First-principles data

With MN12-SX, we obtain for TaLaBa<sub>2</sub>O<sub>6</sub> (C2/m, no. 12) a theoretical smallest direct gap of 5.268 eV. Experimentally, unstrained SnCdCu2Se4 (I-42m) has a band gap of 0.96 eV. Calculations on stannite SnCdCu<sub>2</sub>Se<sub>4</sub> (I-42m, no. 121) (sheared by +2.25% between the [100] and [001] axes) with HSE06 yield a theoretical smallest direct gap of 0.599 eV. Calculations on BiAs<sub>2</sub>Te<sub>3</sub> (P-3m1, no. 164) (sheared by +2.4% between the [1-100] and [0001] axes) with HSE06+D3(BJ) yield a theoretical smallest direct gap of 0.157 eV. Calculations on GaBiSn<sub>2</sub>Se<sub>2</sub>S<sub>3</sub> (Cm, no. 8) (using the Sn<sub>2</sub>BiSbSe<sub>2</sub>S<sub>3</sub> cell parameters) with HSE06 yield a theoretical smallest direct gap of 1.373 eV and a median energy of the optical transitions of 3.357 eV. With DD-PBE0, we obtain for C<sub>4</sub>H<sub>5</sub>NO<sub>4</sub>Se (P-1, no. 2) (uniaxial strain ε = +1.6% along [010]) a theoretical smallest direct gap of 5.628 eV. With evGW0@r2SCAN, we obtain for AlCsS<sub>2</sub> (C2/c, no. 15) (-2.25% [010] uniaxial strain, lateral dimensions fixed) a theoretical smallest direct gap of 5.707 eV. Calculations on Bi<sub>2</sub>CuAgO<sub>2</sub>S<sub>2</sub> (P-4m2, no. 115) with evGW0@r2SCAN yield a theoretical smallest direct gap of 1.384 eV and a median energy of the optical transitions of 5.039 eV. Calculations on Ga<sub>3</sub>ScC<sub>3</sub> (P6<sub>3</sub>/mmc, no. 194) with GW (G₀W₀@HSE06) yield a theoretical smallest direct gap of 2.625 eV. Calculations on AlKSiO<sub>4</sub> (I-4, no. 82) with HSE06 yield a theoretical smallest direct gap of 6.403 eV and a median energy of the optical transitions of 15.28 eV. Calculations on monoclinic benzene (C<sub>6</sub>H<sub>6</sub>) (P2<sub>1</sub>/c, no. 14) (at 1 gigapascals) with HSE06+D3 yield a theoretical smallest direct gap of 5.332 eV. With SCAN+rVV10, we obtain for MgCdHg2S4 (Pmm2) (on the lattice of MgCdHg2Se4) a theoretical smallest direct gap of 0.682 eV. Calculations on AsNO (Cc, no. 9) with PBEsol yield a theoretical smallest direct gap of 3.043 eV. Calculations on C10H18 (P21/c) (at 2 GPa) with HSE06+D3 yield a theoretical smallest direct gap of 7.857 eV. Calculations on Sc<sub>2</sub>GaN<sub>3</sub> (Amm2, no. 38) with PBEsol yield a theoretical smallest direct gap of 1.146 eV. With r2SCAN0, we obtain for ordered Ga<sub>0.4</sub>Al<sub>0.6</sub>P (Cm, no. 8) (uniaxial strain ε = +1.5% along [100]) a theoretical smallest direct gap of 3.596 eV and a median energy of the optical transitions of 6.434 eV. With r2SCAN, we obtain for AlBAs<sub>2</sub> (R3m, no. 160) a theoretical smallest direct gap of 0.863 eV.